Simulation summary

compound; symmetry; system; method; volume per atom [Å³ per atom]; experimental value
C28H12F4N4O2S2; P-1; under 3 GPa; PET-MAD-S 1.6+D3(BJ) (machine-learned potential); 9.7; C28H12F4N4O2S2 (P-1) at ambient pressure: volume = 11.58 Å³/atom (298 K, diffraction)
tin monosulfide; P21/m; -; rev-vdW-DF2; 24.4; SnS (Pnma): volume = 24.31 Å³/atom (diffraction)
SrHfPb2O6; P4mm; -; r2SCAN; 14.8; -
Y3Co3Sn; Cmcm; -; MACE-MPA-0 (machine-learned potential); 20.1; -
InAl6P2As5; Imm2; -; PET-OMAD-S (machine-learned potential); 22.8; -
C5H9NO6S; P-1; under uniaxial strain of +1.5% in the [001] direction; PET-OMAD-S+D3(BJ) (machine-learned potential); 9.4; unstrained C5H9NO6S (P-1): volume = 10.08 Å³/atom (295 K, diffraction)
AgAlSiS4; C2; -; r2SCAN; 22.0; -
Nb2CSe2; R-3m; -1% isotropic strain within the (0001) plane; r2SCAN+D3(BJ); 17.0; -
KAu2P; I-42d; +0.75% isotropic strain within the (001) plane; r2SCAN; 30.9; -
CdHg2ZnTe4; I-4; +1.6% isotropic strain within the (001) plane; SevenNet-l3i5 (machine-learned potential); 35.2; -
Na2ScBiSe2S2; P2/m; -; r2SCAN; 23.5; -
Sr3C; Cmme; -; HSE06; 37.7; -